DFT results

r2SCAN meta-GGA predicts that SrMnZnSb [P4/nmm] (remark: not the ground state) has a net spin moment of 0.82 μB per atom.
DFT (PBEsol) predicts that NiF$_{2}$ [Pa$\bar{3}$, cubic] (at the lattice parameters of PdF$_{2}$) has a net spin moment of 0.67 μB per atom.
PBEsol+SOC predicts that BaFeGeO$_{6}$ [P312, trigonal] has a net spin moment of 0.22 μB per atom.
PBEsol+SOC gives MnFe [Pm$\bar{3}$m, cubic] a net spin moment of 1.52 μB per atom.
HSE06+D3(BJ) gives W$_{2}$VS$_{4}$Te$_{2}$ [P3m1, trigonal] a net spin moment of 0.11 μB per atom.
r2SCAN meta-GGA predicts that FeCo3Pd3 [Imm2] (remark: doubtful: it relaxed to a cell whose proportions differ from the given one's by over 8%) has a net spin moment of 1.40 μB per atom.
PBEsol+SOC gives NpSi$_{3}$ [P4/mmm, tetragonal] (biaxially strained by +0.8% in the (001) plane) a net spin moment of 0.00 μB per atom.
OFR2 gives TaCo2Al [Fm-3m] (+2% biaxial strain in the (110) plane, other dimensions held) a net spin moment of 0.50 μB per atom. In the lab, unstrained TaCo2Al (Fm-3m) shows a saturation moment per atom of 0.375 μB.
r2SCAN meta-GGA predicts that Ni7Cu2 [P-31m] (at 4 GPa) has a net spin moment of 0.49 μB per atom.
WC gives MnAu$_{4}$In$_{3}$ [I4/mmm, tetragonal] a net spin moment of 0.51 μB per atom.
r2SCAN+rVV10 predicts that SrCoF$_{6}$ [R$\bar{3}$m, rhombohedral] has a net spin moment of 0.62 μB per atom.
HISS gives Ca$_{2}$V$_{3}$O$_{8}$ [C2/m, monoclinic] (biaxially strained by -0.75% in the (001) plane) a net spin moment of 0.23 μB per atom.